First-principles data

GaFe (space group Pm$\bar{3}$m) / PBEsol+SOC / total magnetic moment per atom: 0.38 μB per atom
ZnPt$_{2}$Fe (space group P4/mmm) / optB88-vdW / total magnetic moment per atom: 0.85 μB per atom
PdFe$_{3}$O (space group Pm$\bar{3}$m), at the lattice parameters of Fe$_{3}$PdN / r2SCAN / total magnetic moment per atom: 1.71 μB per atom
VZrI$_{6}$ (space group P$\bar{3}$1m), external pressure of 4 GPa / HSE06+D3(BJ) (remark: not the ground state) / total magnetic moment per atom: 0.38 μB per atom
InRh$_{2}$Fe (space group P4/mmm), external pressure of 12 GPa / SCAN / total magnetic moment per atom: 1.13 μB per atom
NdCsS$_{2}$ (space group P6$_{3}$/mmc), biaxially strained by +1.5% in the (0001) plane / PBEsol / total magnetic moment per atom: 0.75 μB per atom
corundum-type V$_{2}$O$_{3}$, +2.4% [0001] uniaxial strain / LDA / total magnetic moment per atom: 0.49 μB per atom
A-type Gd$_{2}$O$_{3}$, ε$_{biax}$ = -3.6% in the (10$\bar{1}$0) plane, all other strains zero / HISS / total magnetic moment per atom: 2.80 μB per atom
PtNiCoFe (space group Pmmm) / PBEsol+SOC / total magnetic moment per atom: 1.37 μB per atom [experiment: Fe0.25Co0.25Ni0.25Pt0.25 (alloy, Fm-3m): saturation moment per atom 1.456 μB (50 K, isothermal magnetization curve)]
Cr$_{2}$La$_{2}$O$_{3}$Te$_{2}$ (space group I4/mmm) / r2SCAN (remark: not the ground state) / total magnetic moment per atom: 0.89 μB per atom
AgCr2BiCl8 (space group I422) / PBEsol+U (remark: not the ground state) / total magnetic moment per atom: 0.67 μB per atom
SrCoO2 (space group P3121) / HSE06 / total magnetic moment per atom: 0.75 μB per atom
hexagonal Mn$_{3}$Ge / LDA (VWN) / total magnetic moment per atom: 1.69 μB per atom [experiment: Mn3Ge (D0_22, I4/mmm): saturation moment per atom 0.23 μB (298 K, composition Mn3.4Ge)]
Mo$_{3}$SnSe$_{8}$ (space group R$\bar{3}$) / PBEsol / total magnetic moment per atom: 0.20 μB per atom
VFe2 (space group I4/mmm) / LDA (remark: doubtful) / total magnetic moment per atom: 1.08 μB per atom
CoAuNa$_{2}$O$_{4}$ (space group Cm), biaxially strained by -0.75% in the (100) plane / r2SCAN+rVV10 / total magnetic moment per atom: 0.00 μB per atom
NiCa$_{2}$N$_{2}$ (space group I4/mmm) / optB88-vdW / total magnetic moment per atom: 0.00 μB per atom
CsMnAs (space group P4/nmm) / rVV10 (remark: not the ground state) / total magnetic moment per atom: 0.68 μB per atom
AlFe$_{2}$ (space group I4/mcm) / r2SCAN / total magnetic moment per atom: 1.64 μB per atom
CrSe$_{2}$ (space group R$\bar{3}$m) / HISS / total magnetic moment per atom: 0.81 μB per atom
Fe$_{4}$YMg (space group F$\bar{4}$3m) / HSE06 / total magnetic moment per atom: 1.66 μB per atom
MnRb$_{2}$F$_{4}$ (space group I4/mmm) / r2SCAN / total magnetic moment per atom: 0.00 μB per atom
ZnPd$_{2}$Ni (space group Fm$\bar{3}$m) / mBEEF / total magnetic moment per atom: 0.24 μB per atom
WIrO$_{5}$ (space group I4mm) / HSE06 / total magnetic moment per atom: 0.43 μB per atom
MnN (space group I4/mmm) / HSE06 / total magnetic moment per atom: 0.00 μB per atom
In$_{2}$CoPd (space group Fm$\bar{3}$m) / HSE12s / total magnetic moment per atom: 0.45 μB per atom
SnCeMg (space group I4/mmm), biaxially strained by +1% in the (100) plane / LDA+SOC / total magnetic moment per atom: 0.27 μB per atom
Ba2TiMnO6 (space group Fm-3m), on the lattice of Ba2ZrMnO6 / r2SCAN / total magnetic moment per atom: 0.30 μB per atom
GaV$_{3}$O$_{8}$ (space group Cm), uniaxial strain ∥ [010]: -3.6%, transverse dimensions constant / r2SCANh / total magnetic moment per atom: 0.17 μB per atom
CoTlCl$_{3}$ (space group P6$_{3}$/mmc), ε$_{biax}$ = -2.4% in the (10$\bar{1}$0) plane, all other strains zero / PBEsol / total magnetic moment per atom: 0.59 μB per atom
MnRhCaSi$_{2}$ (space group I$\bar{4}$m2) / r2SCAN / total magnetic moment per atom: 0.55 μB per atom
Ga$_{3}$Co$_{4}$Ge (space group P4/mmm), uniaxial strain ∥ [110]: +1%, transverse dimensions constant / PBEsol / total magnetic moment per atom: 0.19 μB per atom